First-principles data

HSE06 with spin-orbit coupling predicts that BiInTe (Pnma) has an Eg,dir − Eg (HSE06+SOC) of 0.02 eV and a decrease in the HSE06 bandgap on including SOC of 0.61 eV. Measurements on LiCl (Fm-3m) find a band gap of 9.4 eV. HSE06 predicts that LiCl (P63mc) has a calculated smallest direct gap of 7.35 eV. r2SCAN gives the (10-10) face of B6Co19Pr5 (P6/mmm, #191) a surface energy γ of 1.96 J m-2. r2SCAN gives the (2 1 3) face of Co3ScTi2 (P4/mmm, #123) a surface energy γ of 2.42 J m-2. r2SCAN gives the (0 0 1) face of BiIn2P (I-42d, #122) a surface energy γ of 0.58 J m-2. r2SCAN gives MnMoP (Pnma, #62) a mean discharge potential against lithium with a lower cut-off of 0.05 V of 0.55 V, a capacity for lithium uptake on discharge to 0.05 V of 442 mAh/g and a relative volume change upon reaction with lithium down to 0.05 V of 134 %. r²SCAN with spin-orbit coupling in second variation predicts that Fe2Ni5Al (P4/mmm) has an orbital magnetic moment of the most magnetic atom (r2SCAN) of 0.038 μB. In the lab, NaAlH4 (I41/a) shows a volume of 11.92 Å³/atom (diffraction). r2SCAN gives tetragonal sodium tetrahydroaluminate a mean atomic volume of 11.2 Å³ per atom. diffusion Monte Carlo on cohesion (with LDA's fixed nodes) predicts that SiB3 (Imma) has a DMC cohesive energy of 5.718 eV per atom. AFQMC on cohesion (against r²SCAN) gives NaInO2 (sodium indate) (R-3m, #166) a change in cohesive energy on going from DFT to auxiliary-field QMC of 0.06 eV per atom. r²SCAN+rVV10 gives CuNb2Si2 (P4/mbm, #127) a mean atomic volume of 14.6 Å³ per atom. HSE06 gives Li4SrAs2 (R-3m) a calculated smallest direct gap of 2.15 eV. r²SCAN+rVV10 predicts that SrPdSn3 (I4mm) has a magnetic moment per atom of 0.00 Bohr magnetons per atom. HSE06 gives B2Cu2Se3Te (C2, #5) a magnetic moment per atom of 0.00 Bohr magnetons per atom. diffusion Monte Carlo on cohesion (with LDA's fixed nodes, against r²SCAN) gives B1 magnesium selenide a diffusion Monte Carlo correction to the cohesive energy of -0.04 eV per atom. r2SCAN gives the (0 0 1) face of O10Sr4Zr3 (I4/mmm, #139) a surface energy γ of 0.89 J m-2. r2SCAN gives the (1 0 2) face of Bi2CoFeO6 (P4mm, #99) (remark: may be polar) a surface energy γ of 0.92 J m-2. r2SCAN gives Ga5Ti4Zn (P4/m, #83) a magnetic moment per atom of 0.00 Bohr magnetons per atom. r2SCAN gives Al2C3Ti5 MAX phase a magnetic moment per atom of 0.00 Bohr magnetons per atom. r2SCAN gives Eu2Pd3AuGe4 (P-4m2) an elastic shear modulus of 35 GPa and a Young's modulus (Y) of 93.4 GPa. r2SCAN predicts that the (20-21) face of N2ScTa (P6_3/mmc, #194) has a surface energy γ of 2.51 J m-2. r²SCAN+U gives Li2NiO2 (P-3m1, #164) an E_form of -1.71 eV per atom. r²SCAN+rVV10 gives BeTe4Zn3 (P-43m, #215) an elastic shear modulus of 28 GPa and a Young's modulus (Y) of 72 GPa. r2SCAN gives CdIn4SSb4 (Imm2, #44) an E_form of -0.32 eV per atom.